First-principles data

| Crystal | Space group | System | Functional | Remark | net magnetization [Bohr magnetons per atom] | measured |
|---|---|---|---|---|---|---|
| rhombohedral H₆LuOs | R3̄m | - | DFT-LDA | - | 0.00 | - |
| orthorhombic Co₃PdRh | Cmmm | - | DFT-LDA | - | 1.12 | - |
| tetragonal Ag₃Co | I4/mmm | - | LDA (VWN) | not the ground state | 0.41 | - |
| tetragonal AlCo₂Fe | P4/mmm | - | DFT-LDA | - | 1.17 | AlCo2Fe (Fm-3m): saturation moment per atom 1.317 μB |
| Cu3Au-type MnNi₃ | - | (001) plane strained biaxially by +1.6%, remaining dimensions unchanged | DFT (PBEsol) | - | 1.18 | unstrained MnNi3 (Cu3Au type (L1_2), Pm-3m): saturation moment per atom 1.02 μB |
| trigonal Nb₂ReS₈Zr | P3m1 | (0001)-plane biaxial strain: -0.8% | HISS | - | 0.16 | - |
| tetragonal MnRuSn₄ | I422 | - | MS2 | - | 0.52 | - |
| cubic MgNiRuZr | F4̄3m | in the unit cell of ZrRuNiIn | BEEF-vdW | - | 0.00 | - |
| cubic Ni₄O₈SiSn | F4̄3m | at p = 8 GPa | HSE06 hybrid DFT | - | 0.57 | - |
| Fe3Ge | Pm-3m | -1% uniaxial strain along [111] | DFT (PBEsol) | - | 1.55 | unstrained Fe3Ge (cubic L1_2 (ε1), Pm-3m): saturation moment per atom 1.65 μB (0 K) |
| ZrFe2Ga | Fm-3m | on the lattice of TiFe2Ga | r2SCAN meta-GGA | doubtful: a control may not isolate what it is meant to, or may not be quite as described | 0.23 | - |
| monoclinic Fe₅Ir | C2/m | - | r2SCAN meta-GGA | - | 2.43 | - |